RbBaPaZrO$_{6}$ (space group P4/nmm) / r2SCAN / volume: 15.9 Å³ per atom
SrPbBr$_{4}$ (space group P-1) / r2SCAN+rVV10 / volume: 32.9 Å³ per atom
YFe$_{3}$CoB (space group P6/mmm) / r2SCAN / volume: 13.2 Å³ per atom
NdCr2B6 (space group Immm) / PBE / volume: 9.4 Å³ per atom
Cu$_{2}$NiSnS$_{4}$ (space group C2) / r2SCAN / volume: 19.1 Å³ per atom
Cu$_{4}$NiO$_{5}$ (space group C2/m) / r2SCAN / volume: 10.4 Å³ per atom
Mg$_{2}$As$_{2}$O$_{5}$ (space group C2/c) / PBE / volume: 17.1 Å³ per atom
KNaMn$_{2}$O$_{4}$ (space group C2/m) / r2SCAN+rVV10 / volume: 11.6 Å³ per atom
Cs2SeBr6 (space group P-3m1) / r2SCAN+rVV10 / volume: 34.0 Å³ per atom
KLi$_{2}$NbO$_{4}$ (space group Cc) / r2SCANh / volume: 13.5 Å³ per atom
KSc$_{2}$InSe$_{4}$ (space group P2/m) / r2SCAN+rVV10 / volume: 25.3 Å³ per atom
CoSb$_{2}$ (space group Pa-3) / PBE / volume: 20.5 Å³ per atom
LuHO (space group P4/nmm) / r2SCAN / volume: 9.9 Å³ per atom
CeNiPd$_{4}$As$_{3}$ (space group Cmcm) / r2SCAN / volume: 17.4 Å³ per atom
TiNb$_{4}$Al$_{2}$Si (space group I4/mcm) / PBE / volume: 16.7 Å³ per atom
Sr(BrO$_{3}$)$_{2}$ (space group Cc) / r2SCAN / volume: 15.9 Å³ per atom
Gd$_{3}$Al$_{2}$ (space group P4$_{2}$/mnm) / r2SCAN / volume: 26.5 Å³ per atom
CsBaBr$_{3}$ (space group Pnma), no spin / PBE / volume: 43.3 Å³ per atom
BaFeSi$_{2}$O$_{6}$ (space group P4/m) / r2SCAN+U / volume: 14.7 Å³ per atom
CuMg$_{2}$Mn$_{3}$O$_{8}$ (space group Cm) / r2SCAN / volume: 10.3 Å³ per atom
Li$_{6}$GeS (space group I4$_{1}$/amd) / r2SCAN / volume: 14.1 Å³ per atom
Fe$_{2}$BrF$_{5}$ (space group Imm2) / r2SCAN+rVV10 / volume: 14.6 Å³ per atom
KCu$_{3}$Te$_{2}$ (space group C2/m) / r2SCAN / volume: 23.6 Å³ per atom; vs measured: volume 23.66 Å³/atom (diffraction)
BaSe$_{2}$ (space group P6$_{3}$/mmc) / HSE06+D3 / volume: 37.6 Å³ per atom; vs measured: BaSe2 (C2/c): volume 33.10 Å³/atom (diffraction)
Nb$_{3}$GeN (space group Cmcm) / r2SCAN / volume: 14.5 Å³ per atom
TiHg (space group P4/mmm) / PBE / volume: 18.9 Å³ per atom; vs measured: volume 18.29 Å³/atom (diffraction)
Lu$_{2}$CO (space group R-3m) / r2SCAN / volume: 13.9 Å³ per atom
K$_{3}$Ta(O$_{2}$)$_{4}$ (space group I-42m) / r2SCAN / volume: 15.0 Å³ per atom
InNbS$_{2}$ (space group P-6m2) / r2SCAN / volume: 20.8 Å³ per atom
BaV$_{3}$Te$_{3}$ (space group P2$_{1}$/m) / r2SCAN / volume: 26.1 Å³ per atom
Sr$_{2}$MnSbO$_{6}$ (space group I4/m) / r2SCAN+U / volume: 12.5 Å³ per atom
TaVH$_{2}$Se$_{4}$ (space group P-6m2) / r2SCAN / volume: 16.9 Å³ per atom